TiPdIn (P63/mmc), on the lattice of TiPdAl by DFT-r2SCAN -> average nearest-neighbor distance ⟨d_NN⟩ 2.600 Å, average nearest-neighbor distance at the 11-coordinate In site 2.763 Å
Ge4 Sc1 Y3 (Cm) by r²SCAN+SOC -> density of electronic states g(E) within roughly 0.4 eV on either side of the Fermi level 0.476 states/eV per atom, E_mix (ref. ScGe and YGe, both Cmcm) 22.88 meV atom⁻¹
In1 Pt4 Y1 (F-43m) by GAM -> formation energy per atom -0.64 eV per atom
AuRhCu2 (P4/mmm) by PET-OMAD-S (machine-learned potential) (remark: doubtful: it relaxed to a cell whose proportions differ from the given one's by over 8%) -> formation energy per atom 0.07 eV per atom
Cd2 S1 Se2 Sn2 Te1 (Pmm2) by DFT-PBEsol -> calculated E_gap 0.00 eV
Bi2 Se3 (P21/m) by DFT-PBEsol -> polycrystalline shear modulus in the Voigt-Reuss-Hill approximation 11.66 GPa, E_VRH 30.45 GPa, VRH Poisson's ratio 0.306, aggregate compressional wave velocity V_P 2.418 km s⁻¹, transverse elastic wave velocity in the polycrystal 1.280 km s⁻¹ [measured: Bi2 Se3 (R-3m): Young's modulus = 70 GPa (film, on c-plane sapphire, approximate, Berkovich nanoindentation)]
Al1 Cu1 In1 Li1 S1 Te3 (P1) by DFT-PBEsol -> aggregate compressional wave velocity V_P 3.722 km s⁻¹, transverse elastic wave velocity in the polycrystal 1.921 km s⁻¹, Debye temperature from elastic constants 214.4 K
Ba3SSe2 (C2/c) by DFT-r2SCAN -> atomic volume 35.5 Å³ per atom
orthorhombic CuGeO3 (Pmma), -1.5% uniaxial strain along [010] by CHGNet 0.3.0+D3(BJ) (machine-learned potential) (remark: not the ground state) -> lowest optical phonon frequency at Γ (imaginary shown as negative) 54.92 cm^-1
As2 Ga7 N3 Sb2 (P1) by DFT-PBEsol -> density of electronic states g(E) within roughly 0.4 eV on either side of the Fermi level 0.115 states/eV per atom, E_mix (ref. Ga7N3As4 and Ga7N3Sb4, both R3) 17.07 meV atom⁻¹
Cu3 Ga2 Ni1 (P-3m1) by DFT-r2SCAN -> density ρ 8.564 g/cm3, average nearest-neighbor distance ⟨d_NN⟩ 2.536 Å, lattice constant a 2.666 Å, c-axis length 12.24 Å, average nearest-neighbor distance at the 12-coordinate Ga site 2.630 Å
K4 O3 Pd2 S3 (Cm) by BLYP (remark: doubtful: it includes the strain energy of another functional's geometry) -> formation energy per atom -0.79 eV per atom
Sn1 V5 (Cmmm) by PET-OMat-S (machine-learned potential) -> polycrystalline shear modulus in the Voigt-Reuss-Hill approximation 66.39 GPa, E_VRH 175.5 GPa, VRH Poisson's ratio 0.322, aggregate compressional wave velocity V_P 5.988 km s⁻¹, transverse elastic wave velocity in the polycrystal 3.071 km s⁻¹, Debye temperature from elastic constants 418.3 K
Ag1 Li3 Te1 (P63/m) by DFT-r2SCAN (remark: without LO-TO splitting) -> highest-frequency Γ mode without LO–TO splitting 335 cm^-1
Ba4 Mg1 (I4/m) by PET-OMat-S (machine-learned potential) -> formation energy per atom -0.01 eV per atom
Cd2 Mg3 S1 Te4 (R3m) by optPBE-vdW -> atomic volume 33.2 Å³ per atom
Au3 Y2 Zn1 (R-3m) by vdW-DF-cx -> density of electronic states g(E) within roughly 0.2 eV on either side of the Fermi level 0.667 states/eV per atom
tetragonal PbWO4 by DFT-PBEsol -> formation energy per atom -1.95 eV per atom [measured: formation enthalpy = -1121 kJ/mol (298 K)]
Mg3 O4 Zn1 (P-6m2) by PBEsol on HSE06 bands with spin–orbit coupling -> directionally averaged electron mobility at 300 K 217.1 cm²/(V s), basal-plane electron mobility at 300 K 229.7 cm²/(V s), c-axis electron mobility μ_n (300 K) 192.0 cm²/(V s)
Cd1 Ge1 Li2 Se4 (I-42m) by PET-OMat-S (machine-learned potential) -> formation energy per atom -0.64 eV per atom
Se3 Ta2 (P21/m), +1.2% biaxial strain in the (100) plane by DFT-PBEsol -> atomic volume 19.7 Å³ per atom
As2 Ga4 N1 Sb1 (I-4) by PET-MAD-S 1.6 (machine-learned potential) -> lowest optical phonon frequency at Γ (imaginary shown as negative) 78.10 cm^-1
V1 Zn1 Zr1 (P4/nmm), at 2.5 GPa by SG4 -> density of electronic states g(E) within roughly 0.2 eV on either side of the Fermi level 0.956 states/eV per atom
α-Al4SiC4, +3% uniaxial strain along [1-100] by DFT-HSE06 -> calculated E_gap 1.69 eV [measured: unstrained Al4SiC4 (hexagonal, P63mc): band gap = 2.4 eV (single crystal, UV-Vis-NIR transmittance)]